DFT results

- ilmenite nickel titanate (space group R-3), (11-20) face, slab thickness = 10.0 Å: LDA+U (remark: not the ground state) max. atomic spin moment m_s 1.749 μ_B
- α-gadolinium sesquisulfide, (001) face, slab thickness = 7.5 Å: HSE06 max. atomic spin moment m_s 7.008 μ_B
- dicalcium manganate, (010) thin film, roughly 14 angstroms thick, using the ordered phase's crystallographic axes: r²SCAN max. atomic spin moment m_s 2.695 μ_B
- K3AuSe2 (space group R-3c), neutral Au vacancy, 24-atom cell: PBEsol (remark: doubtful: two programs disagree under PBEsol) max. atomic spin moment m_s 0.374 μ_B
- monoclinic ferric arsenate, (010) face, slab thickness = 12.2 Å: PBEsol (remark: not the ground state) max. atomic spin moment m_s 3.778 μ_B
- rhombohedral iron carbide (space group R-3c): HSE06 max. atomic spin moment m_s 2.553 μ_B
- tetragonal K2NiO2 (space group I4/mmm): r²SCAN max. atomic spin moment m_s 1.326 μ_B
- monoclinic Ni2Mn3O8 (space group C2/m): r²SCAN max. atomic spin moment m_s 2.603 μ_B
- NaBa3Ru2O9 (space group P63/mmc): r²SCAN (remark: not the ground state) max. atomic spin moment m_s 1.359 μ_B
- monoclinic Mn3Fe4 (space group C2/m), (110) face, slab thickness = 7.6 Å: HSE06 max. atomic spin moment m_s 3.643 μ_B
- wolframite-type magnesium molybdate (space group P2/c), germanium-for-oxygen substitution (next to 1 Mg and 2 Mo), 1 out of 16: r²SCAN (remark: doubtful: two programs disagree under PBEsol) max. atomic spin moment m_s 0.482 μ_B
- monoclinic La2CoPtO6 (space group P2_1/c): N12 max. atomic spin moment m_s 2.325 μ_B [measured: ordered moment = 2.8 μB (monoclinic double perovskite, for Co, 12 K, neutron powder diffraction)]
- GdNiSb (space group F-43m): N12 max. atomic spin moment m_s 6.712 μ_B
- orthorhombic RbLiCl2 (space group Cmcm), neutral vacant rubidium site, 48 atoms per supercell: mTASK max. atomic spin moment m_s 0.098 μ_B
- α-lead(II) oxide, ruthenium-for-lead substitution, 1 out of 16: mBEEF (remark: doubtful: differences from other cells or methods may come from unequal k-meshes, smearings or other settings) max. atomic spin moment m_s 1.616 μ_B
- trigonal TlMnAsI6 (space group P312), (11-20) face, slab thickness = 14.6 Å: GAM max. atomic spin moment m_s 4.426 μ_B
- Sc2Se3 (space group R-3), Hf substituting for Sc (site 3 of 3), 1 in 16: SCAN+rVV10 max. atomic spin moment m_s 0.154 μ_B
- tolbachite (CuCl2) (space group C2/m): LDA max. atomic spin moment m_s 0.457 μ_B [measured: ordered moment = 0.5 μB (for Cu, at 2 K, by neutron diffraction, on a powder)]
- monoclinic cesium carbonate (space group P2_1/c), neutral vacant cesium site (12-fold site), 24 atoms per supercell: PBEsol max. atomic spin moment m_s 0.077 μ_B
- gamma-nickel orthosilicate: rev-vdW-DF2 max. atomic spin moment m_s 1.557 μ_B [measured: Ni2SiO4 (Pnma): ordered moment = 2.08 μB (for Ni, 2 K, neutron powder diffraction)]
- orthorhombic perovskite NaCoF3, (001) face, slab thickness = 10.7 Å: r²SCAN (remark: not the ground state) max. atomic spin moment m_s 2.704 μ_B
- monoclinic SrMnZrN3 (space group P2_1/m), (010) face, slab thickness = 9.9 Å: PBEsol (remark: doubtful) max. atomic spin moment m_s 1.320 μ_B
- trigonal NiCu3Al2 (space group P3m1), platinum-for-nickel substitution (next to 6 Cu and 6 Ni), dopant: Pt, 25%: HISS (remark: doubtful) max. atomic spin moment m_s 1.267 μ_B
- monoclinic Pb2RuBiO6 (space group P2_1/c), (001) face, slab thickness = 12.5 Å: HSE06 (remark: not the ground state) max. atomic spin moment m_s 1.730 μ_B
- trigonal SrRuOsO6 (space group P312), (11-20) face, slab thickness = 10.5 Å: HSE06 (remark: doubtful) max. atomic spin moment m_s 0.994 μ_B
- tetragonal BaCe2ZnS5 (space group I4/mcm): r²SCAN max. atomic spin moment m_s 0.963 μ_B
- fergusonite yttrium niobate, molybdenum-for-yttrium substitution, 1 out of 4: HSE06 (remark: doubtful: differences from other cells or methods may come from unequal k-meshes, smearings or other settings) max. atomic spin moment m_s 2.528 μ_B
- orthorhombic Rb2RhCo2S4 (space group Fmmm), (110) face, slab thickness = 4.9 Å: HSE06 max. atomic spin moment m_s 1.950 μ_B
- FePd2Cu (space group P4/mmm), (110) surface, 5.8 Å film: HSE06 max. atomic spin moment m_s 3.555 μ_B
- orthorhombic ThCrS3 (space group Pnma), (001) face, slab thickness = 8.8 Å: HSE06 (remark: not the ground state) max. atomic spin moment m_s 3.388 μ_B
- NaCl-type neodymium phosphide: HSEsol max. atomic spin moment m_s 2.870 μ_B [measured: ordered moment = 1.83 μB (for Nd, by neutron diffraction, on a powder)]
- NaFeGe2O6 pyroxene: WC (remark: not the ground state) max. atomic spin moment m_s 4.064 μ_B [measured: ordered moment = 2.55 μB (monoclinic pyroxene, for Fe, 1.6 K, incommensurate helical model, not yet saturated, neutron powder diffraction)]